{"formula": "CuAl2-type dichromium boride", "case": "+1% (001) biaxial strain", "xc": "GGA-PBEsol", "atomic volume [Å3/atom]": 9.2, "experimental value": "unstrained Cr2B (I4/mcm): volume = 9.67 Å³/atom (diffraction)"}
{"formula": "Co4GaInY4", "sg": "C2, monoclinic", "case": "in the ferromagnetic phase", "xc": "r²SCAN", "atomic volume [Å3/atom]": 19.2}